Calculated properties

| Crystal | Symmetry | System | Functional | Volume [Å³ per atom] | measured |
|---|---|---|---|---|---|
| titanium tin oxide TiSn2O6 | P-31m, #162 | P-31m ordering, 33% unlike pairs | MACE-MPA-0 (machine-learned potential) | 12 | - |
| C4H8I4Sn | P-42_1c, #114 | under biaxial strain of +0.5% in the (110) plane | optPBE-vdW | 20 | unstrained C4H8I4Sn (P-421c): volume 19.25 Å³/atom (298 K, diffraction) |
| Ba-Ag-Au-Bi compound Ba4AgAu2Bi | R-3m, #166 | - | GGA-PBEsol | 33 | - |
| Pd-Au-Al compound PdAuAl2 | P-3m1, #164 | - | LAK | 18 | - |
| technetium platinum oxide TcPt3O6 | Cmmm, #65 | under biaxial strain of -3% in the (010) plane | HSE | 11 | - |
| barium manganese oxide Ba2MnO3 | P-3m1, #164 | - | r²SCAN | 17 | Ba2MnO3 (Cc): volume 17.88 Å³/atom (diffraction) |
| zinc gallium fluoride ZnGaF5 | Immm, #71 | - | GGA-PBEsol | 13 | - |
| C16H6Cl2N4 | P21/c | at 6 GPa | HSE06+D3(BJ) | 9 | C16H6Cl2N4 (P21/c) at ambient pressure: volume 11.69 Å³/atom (296 K, diffraction) |
| Fe-Ir-Ni compound Fe3Ir2Ni5 | P3m1, #156 | -1.5% [0001] uniaxial strain | PET-OMat-S (machine-learned potential) | 12 | - |
| Ba-Sr-Mg compound Ba3Sr5Mg | Imm2, #44 | under biaxial strain of +0.75% in the (010) plane | r²SCAN | 54 | - |
| lanthanum rhodium oxide LaRh2O6 | P-31m, #162 | - | MACE-MPA-0 (machine-learned potential) | 14 | - |
| Pb2SiGe2 | Cm | - | r²SCAN | 29 | - |
| GeH3BrClF | Pnma, #62 | - | r2SCAN+D3(BJ) | 20 | - |
| tin silicide SnSi7 | I-42m, #121 | - | DFT-LDA | 21 | - |
| MgGa2Se3Te | P1, #1 | P1 ordering, 42% unlike pairs | r²SCAN | 27 | - |
| C2H6Hg | P2_1/c, #14 | - | rVV10 | 11 | - |
| Ti-Mo-Co compound Ti5MoCo4 | P4/mmm, #123 | - | MACE-MPA-0 (machine-learned potential) | 14 | - |
| yttrium cobalt nickel silicide Y2CoNi4Si3 | P-4m2, #115 | -2% [100] uniaxial strain | GGA-PBEsol | 14 | - |
| indium gallium aluminum antimonide InGaAl2Sb4 | R3m, #160 | - | GGA-PBEsol | 30 | - |
| Y2Ir2Co | Immm | at 15 GPa | TPSS | 18 | - |
| Ti5WRe4 | P4/mmm | at 4 GPa | HSE | 15 | - |
| Hf2TiSe3Te3 | P3m1, #156 | - | rev-vdW-DF2 | 26 | - |
| chalcopyrite CuBSe2 | - | - | GGA-PBEsol | 17 | - |
| Pt-Pd-Ag-Ga compound PtPdAgGa | P4mm, #99 | - | optB86b-vdW | 15 | - |
| SO3 | P21/c | +2% uniaxial strain along [001] | SevenNet-0+D3(BJ) (machine-learned potential) | 14 | unstrained SO3 (P21/c): volume 13.78 Å³/atom (diffraction) |
| scheelite-type CaMoO4 | - | - | r²SCAN | 13 | volume 12.98 Å³/atom (diffraction) |
| Ti-Pt-In compound Ti6PtIn | Pm-3, #200 | under an applied pressure of 6 GPa | MACE-MPA-0 (machine-learned potential) | 16 | - |
| barium strontium aluminum sulfide BaSrAl4S8 | C222, #21 | under biaxial strain of +1% in the (100) plane | SG4 | 24 | - |
| Sn3Br8 | P21/c | - | r2SCAN+rVV10 | 31 | - |
| sodium lithium niobium telluride NaLiNb2Te4 | P-3m1, #164 | - | r²SCAN | 24 | - |
| platinum zinc silicide Pt2ZnSi2 | P-3m1, #164 | under an applied pressure of 8 GPa | GGA-PBEsol | 15 | - |
| Sc8C4S2TeSe | Imm2, #44 | - | PET-OMAD-S (machine-learned potential) | 16 | - |